DFT results

| crystal | symmetry | system | theory | result | experiment |
|---|---|---|---|---|---|
| NbMoN2 | P-6m2 | (11-20) surface, 4.4 Å film | PW91 | D(E) averaged from about 0.2 eV below to about 0.2 eV above E$_{F}$ 0.693 states/eV per atom | - |
| NaCl-type BaSe | - | (110)-oriented surface, 13.9 Å film | HSE06@PBE | calculated VBM–CBM gap 2.54 eV | bulk BaSe (Fm-3m): band gap 3.6 eV |